ScHfNO2 in Imma, at 2.5 GPa / r²SCAN / theoretical lowest direct bandgap: 0.947 eV
Ba3TiO5 in P-43m, cubic / GW (G₀W₀@HSE06) / theoretical lowest direct bandgap: 4.019 eV
SiSn in P-3m1, trigonal, uniaxial strain ε = +2% along [11-20] / HSE06 (remark: doubtful) / theoretical lowest direct bandgap: 0.678 eV
Al2InAs3 in Cmc2_1, orthorhombic, uniaxial strain ε = +0.75% along [001] / sX-LDA / theoretical lowest direct bandgap: 1.554 eV
orthorhombic barium indate, uniaxial strain ε = +1% along [010] / DSH / theoretical lowest direct bandgap: 3.123 eV [expt.: Ba2In2O5 (Ima2): optical gap = 2.94 eV (at an unstated temperature, by diffuse reflectance spectroscopy, on a polycrystal)]
C4H4N8 in P21/c / HSE06+D3 / theoretical lowest direct bandgap: 3.666 eV
indium disilicate (In2Si2O7) in P2_1/m, monoclinic, uniaxial strain ε = +1.5% along [100] / TPSSh / theoretical lowest direct bandgap: 3.712 eV
Mg3WN4 in C2/m, monoclinic / HLE16 / theoretical lowest direct bandgap: 2.456 eV
Be2Zn3Se5 in R3m, rhombohedral / MN12-SX / theoretical lowest direct bandgap: 2.975 eV
Cd6S2Se3Te in Cm, +1.6% biaxial strain in the (001) plane, other dimensions held / r²SCAN / theoretical lowest direct bandgap: 0.787 eV
C51H33Cl3O4S4 in P1, triclinic / r²SCAN / theoretical lowest direct bandgap: 2.833 eV
SnSb2Te4 in R-3m / HSE06 / theoretical lowest direct bandgap: 0.499 eV
gold(I) cyanide (AuCN) in R3m, rhombohedral / vdW-DF-C09 / theoretical lowest direct bandgap: 2.614 eV
C52H46Se4 in P-1, triclinic / sX-LDA / theoretical lowest direct bandgap: 2.362 eV
Pb5S2SeTe2 in I4mm, tetragonal, under 6 GPa / HSEsol (remark: doubtful: the gap is so narrow that the bands may be crossed or inverted) / theoretical lowest direct bandgap: 0.196 eV
orthorhombic-II hafnium oxide, uniaxial strain ε = +2% along [010] / QSGW / theoretical lowest direct bandgap: 5.964 eV / median optical excitation energy: 11.36 eV [expt.: unstrained HfO2 (phase not stated): smallest direct gap = 5.9 eV]
BaSr3SeTe3 in Amm2, orthorhombic, biaxially strained by -2% in the (010) plane / HSE06 / theoretical lowest direct bandgap: 2.369 eV / hole effective mass (harmonic mean over directions): 0.415 m0 / E_strained − E_unstrained: 9.229 meV per atom / mean in-plane stress (negative in compression): -2.066 GPa
MgBi2Te4 in R-3m, rhombohedral / HSE06+D3(BJ) / theoretical lowest direct bandgap: 1.168 eV
MgAgInTe3 in Cm, monoclinic / GW (G₀W₀@r²SCAN) / theoretical lowest direct bandgap: 1.374 eV
C40H60N2O6 in P-1, triclinic, under 2 GPa / HSE06+D3(BJ) / theoretical lowest direct bandgap: 1.673 eV [expt.: C40H60N2O6 (P-1): optical gap = 1.91 eV (film, optical absorption)]
Nb4Ir4Ga2BiSb in I-4, tetragonal, under +4.5% shear between [110] and [001] / HSE06 / theoretical lowest direct bandgap: 1.013 eV / hole effective mass (harmonic mean over directions): 0.480 m0 / E_strained − E_unstrained: 10.54 meV per atom / shear stress component: 3.937 GPa
Pb4HgSeTe4 in I4/mmm, tetragonal / HSE06 / theoretical lowest direct bandgap: 1.243 eV / median optical excitation energy: 2.601 eV
MgCd2Hg2S5 in R3m, at 4 GPa / TASK / theoretical lowest direct bandgap: 1.602 eV
scheelite-type calcium tungstate / PBEsol / theoretical lowest direct bandgap: 3.995 eV
SbNS2Cl6 in Immm, orthorhombic, under 6 GPa / DD-RSH-CAM / theoretical lowest direct bandgap: 2.864 eV
TaVP2O10 in P4mm, tetragonal, under 2 GPa / HSE06 / theoretical lowest direct bandgap: 3.200 eV / median optical excitation energy: 9.444 eV
Cs2Ba2PAs in P4mm, tetragonal / AM05 / theoretical lowest direct bandgap: 0.949 eV
K2NaGeOF5 in I4mm, +1.5% biaxial strain in the (110) plane / LDA / theoretical lowest direct bandgap: 3.139 eV
carbon disulfide (CS2) in P4_2/mnm, tetragonal / r²SCAN-L / theoretical lowest direct bandgap: 3.213 eV
hexagonal barium fluoride, under 4 GPa / TPSSh / theoretical lowest direct bandgap: 7.309 eV / median optical excitation energy: 14.49 eV [expt.: BaF2 (fluorite, Fm-3m) at ambient pressure: smallest direct gap = 11.0 eV (single crystal, Γ15-Γ1 interband transition, above exciton peak, reflection spectra)]
MgSnS2 in P4/nmm, on the lattice of MgSnSe2 / N12-SX / theoretical lowest direct bandgap: 1.853 eV / median optical excitation energy: 4.297 eV
Al4Ge4Te3S in Pm, on the lattice of Ga4Ge4Te3S / HSE06+D3(BJ) / theoretical lowest direct bandgap: 1.249 eV